Calculated properties

Within r²SCAN+rVV10, Pb3HgBr6 (P-3m1) is found to have an enthalpy of formation of -0.89 eV per atom.
Within PET-MAD, harmonic (on a structure that the potential relaxed and DFT didn't), Tl2Cu3O4 (I4/mmm) (element: Tl) is found to have a lowest zone-center optical phonon frequency (MLIP, imaginary shown as negative) of -34 cm⁻¹, a highest Γ-point phonon frequency without LO-TO splitting (machine-learning potential) of 590 cm⁻¹, a lowest phonon frequency at cell-doubling wavevectors from a machine-learning potential (negative if imaginary) of 8 cm⁻¹, a frequency of the most unstable phonon mode with a machine-learned interatomic potential (negative, or 0 if all modes are stable) of -34 cm⁻¹ and a maximum phonon frequency (machine-learning potential) of 599 cm⁻¹.
Within r2SCAN, LiBeN (P2_13) is found to have a mean atomic volume of 7.7 Å³/atom. Experimentally, LiBeN (P21/c) has a volume of 8.58 Å³/atom (diffraction).
Li6TaNbS8 (F-43m) was studied in r2SCAN, where its mean atomic volume equals 27.9 Å³/atom.
Bi4GeTe7 (P-3m1) was studied in vdW-DF-cx, where its enthalpy of formation equals -0.20 eV per atom. When it is measured, the formation enthalpy is -191 kJ/mol, or -0.165 eV/atom.
MoF3 (Pm-3m) was studied in PBE, where its magnetic moment equals 0.00 μB/atom.
La2Ni2Sn (Immm) was studied in r2SCAN, where its magnetic moment equals 0.00 μB/atom.
Within r2SCAN, Cu2TiAl (I4/mmm) is found to have a magnetic moment of 0.00 μB/atom.
Within r2SCAN, CrO(OH) (Pmn21) is found to have a density of 4.53 g cm⁻³, an energy relative to the most stable decomposition products of -19 meV atom⁻¹ and a cohesive energy E_c of 4.81 eV per atom. In the lab, CrO(OH) (bracewellite, Pnma) shows a density of 4.47 g/cm³ (single crystal).
K2TlCl3 (Immm) was studied in r²SCAN+rVV10, where its mean atomic volume equals 30.9 Å³/atom.
Within r2SCAN, BiHf2NbO8 (P1) is found to have a mean atomic volume of 12.5 Å³/atom.
Co2Mn3F10 (C2/m) (element: Mn) was studied in r²SCAN+U+V, where its average linear-response Hubbard U (r2SCAN) equals 4.62 eV and its mean extended Hubbard parameter V for metal–ligand pairs (r2SCAN, linear response) equals 1.05 eV.
BaCuNbSe4 (I-4) was studied in HSE06, where its calculated band-gap energy equals 2.15 eV.
Within PBE, BaHfN2 (I-42d) is found to have a mean atomic volume of 19.5 Å³/atom.
CsRbNaSb (F-43m) was studied in r²SCAN+rVV10, where its mean atomic volume equals 37.3 Å³/atom.
Within r2SCAN, LuHfTaO6 (Pc) is found to have an enthalpy of formation of -3.58 eV per atom.
CsFeCr2O8 (P-3) was studied in r²SCAN+U, where its density equals 3.49 g cm⁻³ and its energy relative to the most stable decomposition products equals -30 meV atom⁻¹.
Y4B3C4 (P-1) (ISPIN = 1) was studied in r2SCAN, where its K_0 equals 102 GPa.
Within r2SCAN, Co2BeB2 (P4/mbm) is found to have a density of 6.42 g cm⁻³, a cohesive energy E_c of 5.40 eV per atom and a total density of states (TDOS) at E_F of 0.30 per eV per atom.
Within PBE, Li2YGa (Pmma) is found to have a mean atomic volume of 21.3 Å³/atom.
Within r2SCAN, Ag2RaGeS4 (I-42m) is found to have a magnetic moment of 0.00 μB/atom.
KNaCoO3 (C2/c) was studied in r²SCAN+U, where its mean atomic volume equals 13.3 Å³/atom.
Within r²SCAN+rVV10, RhMoCl6 (P2/c) is found to have an enthalpy of formation of -1.10 eV per atom.
Within PBE, TbB3O6 (R3) (remark: 4f moments left out) is found to have a magnetic moment of 0.00 μB/atom.
Gd5Pb3 (P6_3/mcm) was studied in r2SCAN, where its magnetic moment equals 4.76 μB/atom.
Within r2SCAN, CaZrSe2 (P63/mmc) (remark: the crystal is unstable) is found to have an energy to release solid Se of 1.63 eV per Se atom.
Within PBEsol+DMFT at 600 K, paramagnetic, Ac2MnTcO6 (Fm-3m) (double counting: following, kelvin: 600) is found to have an E_g (DMFT, paramagnetic) of 2.0 eV, a maximum persistent local moment μ_loc (one Cartesian component, paramagnetic DMFT) of 4.7 μB and a maximum DMFT instantaneous local moment √⟨m_z²⟩ of 4.76 μB.
CoFe3O6 (Cm) was studied in r²SCAN+U, where its calculated smallest direct gap equals 1.57 eV.
Within r2SCAN, Ba2LaRuO6 (P1) is found to have a density of 6.40 g cm⁻³, an energy relative to the most stable decomposition products of 77 meV atom⁻¹ and a cohesive energy E_c of 5.71 eV per atom.
Within r²SCAN+D3, Cd4GaSbTe4 (R3m) is found to have a mean atomic volume of 33.3 Å³/atom.
Os2HfAl (Fm-3m) was studied in r2SCAN, where its density equals 15.81 g cm⁻³, its energy relative to the most stable decomposition products equals 65 meV atom⁻¹, its cohesive energy E_c equals 7.11 eV per atom and its total density of states (TDOS) at E_F equals 0.80 per eV per atom.
LaZrGe (I4/mmm) was studied in r2SCAN, where its magnetic moment equals 0.53 μB/atom.